Calculated properties

[r2SCAN] η-TiNi3: enthalpy of formation = -0.47 eV per atom [experiment: formation enthalpy = -169 kJ/mol, or -0.437 eV per atom (by direct synthesis calorimetry)]
[r2SCAN+D4] wurtzite beryllium oxide: highest Γ-point phonon frequency including LO-TO splitting = 1119 cm⁻¹ [experiment: zone-centre LO phonon = 1095 cm⁻¹ (wurtzite (bromellite), A1)]